DFT results

In4GaAl2P7 [R3m], [0001] axis strained uniaxially by -3% by PBEsol -> average Poisson strain 0.732 %
InGa2Sb3 [P6_3mc] by PET-OMat-S (machine-learned potential) (remark: without LO-TO splitting) -> maximum zone-center phonon frequency (no LO-TO splitting) 203 cm-1
SnPbGe2Se4 [Pm], +2.25% biaxial strain parallel to (001) by HSE03 -> calculated smallest valence-to-conduction band gap at the same k-point 1.066 eV
alpha-strontium manganese trioxide [P6_3/mmc], -1.5% biaxial strain parallel to (0001) by CHGNet 0.3.0 (machine-learned potential) (remark: not the ground state) -> atomic volume 12 Å³ per atom [expt.: unstrained SrMnO3 (P63/mmc): volume = 11.64 Å³/atom (diffraction)]
MgGa2GeN4 [I-4], +0.75% biaxial strain parallel to (001) by PBEsol -> strain-induced change in total energy 0.919 meV/atom, mean biaxial stress (tension positive) 1.679 GPa
In4Ga2P3Sb3 [Cm], +1.6% biaxial strain parallel to (001) by PBEsol -> atomic volume 28 Å³ per atom
AlPO4 [I-4] by MS2 -> orientationally averaged effective hole mass (harmonic average) 4.062 m_0
Nb2Ta3C5 [C2/m] by r2SCAN -> E_f -0.7 eV/atom
rock-salt ZrN [Fm-3m], +2.4% biaxial strain in the (001) plane by PET-MAD-S 1.6 (machine-learned potential) -> atomic volume 13 Å³ per atom [expt.: unstrained ZrN (Fm-3m): volume = 11.99 Å³/atom (diffraction)]
B2NP [Pmm2] by rev-vdW-DF2 -> calculated smallest valence-to-conduction band gap at the same k-point 1.574 eV
MgFe2O4 (magnesium ferrite) [I4_1/amd], +2.4% biaxial strain parallel to (100) by PBEsol -> highest spin moment of any atom 3.704 Bohr magnetons, strain-induced change in total energy 9.546 meV/atom, mean biaxial stress (tension positive) 6.303 GPa [expt.: MgFe2O4 (spinel, Fd-3m): ordered moment = 3.89 μB (for Fe, Fe3+ on tetrahedral A site, 14 mol% Mg on A sites, neutron diffraction)]
B2 ScAg by r2SCAN -> E_f -0.3 eV/atom [expt.: formation enthalpy = -52.5 kJ/mol]